Q: What does N12 give for TiV2Ru [F-43m] (at 9 GPa)?
A: The theoretical energy gap is 0.0 eV.

In the lab, unstrained TaPt2 (Cmcm) shows a volume of 15.90 Å³/atom (diffraction).
Task: estimate the r2SCAN result for TaPt₂ [Cmcm, #63] (uniaxial strain ∥ [100]: -0.75%).
Answer: volume 16 A^3/atom

Task: estimate the TASK result for CdHg3S2Te2 [Amm2].
Answer: hole effective mass m_h* harmonically averaged over directions 0.097 m0

Task: estimate the MACE-MPA-0 (machine-learned potential) result for CsKNaAs [P-3m1].
Answer: second-order elastic constant C44 5.97 GPa, Poisson's ratio (Hill) 0.227, aggregate compressional wave velocity V_P 2.480 km/s, polycrystalline transverse sound velocity 1.474 km/s and θ_D from elastic constants 144.1 K